Calculated properties

compound & space group & system & method & remark & result & measured \\
\hline
BaPtCu4 & P-6m2 & - & SCAN & - & density of states within about 0.2 eV of the Fermi energy 0.297 states/eV per atom & - \\
Mg2CdZnO4 & Cm & -0.5% biaxial strain in the (001) plane & MACE-MPA-0+D3(BJ) (machine-learned potential) & - & E(ε) − E(0) 0.273 meV per atom; average in-plane stress (tensile positive) -0.672 GPa & - \\
CaInMgZn$_2$ & I$\bar{4}$m2, #119 & fixed CaMgZn$_2$Al cell & r2SCAN meta-GGA & - & lowest q = 0 optical phonon frequency ν$_{opt}$ (minus sign if imaginary) 98.22 cm⁻¹ & - \\
Mg2ZnO3 & P-6m2 & +1% biaxial strain in the (0001) plane & r2SCAN meta-GGA & - & lattice strain Δd/d$_0$ of the (0001) planes -0.769 % & - \\
ErSeF & P4/nmm & - & r2SCAN meta-GGA & - & formation enthalpy -2.93 eV atom⁻¹ & - \\
Al$_2$Cd$_3$GaIr$_6$ & Cmmm, #65 & - & r2SCAN meta-GGA & - & density of states within about 0.4 eV of the Fermi energy 0.369 states/eV per atom; highest zone-center phonon frequency of the computed cell 346.7 cm⁻¹; mixing energy relative to Ir$_2$CdAl and Ir$_2$CdGa in the P4/mmm structure 0.984 meV per atom & - \\
BrCl$_2$K & P6$_3$/mmc, #194 & - & DFT-LDA & - & formation enthalpy -1.27 eV atom⁻¹ & - \\
BaSnTe$_2$ & P4/mmm, #123 & - & DFT-LDA & - & calculated bandgap energy 0.57 eV & - \\
CV$_2$ & P$\bar{3}$m1, #164 & - & MS0 & - & density of states within about 0.2 eV of the Fermi energy 0.413 states/eV per atom & - \\
Ru$_4$Sc$_3$W & P4/mmm, #123 & - & HSE06 hybrid DFT & - & compression modulus 177 GPa & - \\
ordered Mg$_{0.75}$Zn$_{0.25}$O & P$\bar{4}$3m, #215 & under 8 GPa pressure & r2SCAN meta-GGA & - & V/N 11.2 Å^3/atom & - \\
4H-Ag & P63/mmc & +1.2% uniaxial strain along [11-20] & EAM (force field) & without LO-TO splitting & ω$_{max}$(Γ) 172 cm⁻¹ & - \\
BeMnO$_4$Zn$_2$ & I$\bar{4}$2m, #121 & fixed MgBeZn$_2$O$_4$ cell & PBE0 & - & magnetization M 0.62 Bohr magnetons per atom & - \\
Cd$_4$SSe$_2$Te & R3m, #160 & - & r2SCAN+SOC & doubtful: it includes the strain energy of another functional's geometry & formation enthalpy -0.59 eV atom⁻¹ & - \\
Tl3VSeS3 & R3m & - & PET-OMat-S (machine-learned potential) & - & compression modulus 20 GPa & - \\
Rh2Cu3 & I4/mmm & - & DFT (PBEsol) & - & lowest q = 0 optical phonon frequency ν$_{opt}$ (minus sign if imaginary) 96.78 cm⁻¹ & - \\
InAlP2 & R3m & +1% biaxial strain in the (11-20) plane & r2SCAN meta-GGA & - & E(ε) − E(0) 2.281 meV per atom; average in-plane stress (tensile positive) 1.571 GPa & - \\
Ba$_2$BrN$_2$ & C2/c, #15 & uniaxial strain ∥ [100]: -0.8% & PET-MAD-S 1.6 (machine-learned potential) & - & lowest q = 0 optical phonon frequency ν$_{opt}$ (minus sign if imaginary) 65.26 cm⁻¹ & - \\
ordered Hg$_{0.4}$Zn$_{0.6}$S & R3m, #160 & uniaxial [11$\bar{2}$0] strain of +2%, laterally clamped & DFT (PBEsol) & - & calculated minimum vertical band gap 0.472 eV & - \\
rhombohedral BTO & R3m, #160 & +1.6% (11$\bar{2}$0) biaxial strain & TPSS & - & V/N 13.2 Å^3/atom & unstrained BaTiO3 (R3m): volume = 12.84 Å³/atom (diffraction) \\
V4Ni & C2/m & - & HSE06 hybrid DFT & without LO-TO splitting & ω$_{max}$(Γ) 322 cm⁻¹ & - \\
In2SbS & P4/mmm & - & HSE06 hybrid DFT & doubtful: the k-mesh, or the interpolation on it, may be too coarse; without LO-TO splitting & ω$_{max}$(Γ) 170 cm⁻¹ & - \\
AlCaCu$_2$ & P6$_3$/mmc, #194 & - & r2SCAN meta-GGA & - & V/N 19.2 Å^3/atom & - \\
AgCu$_2$Hf$_3$ & P4/mmm, #123 & - & SevenNet-l3i5 (machine-learned potential) & - & formation enthalpy -0.07 eV atom⁻¹ & - \\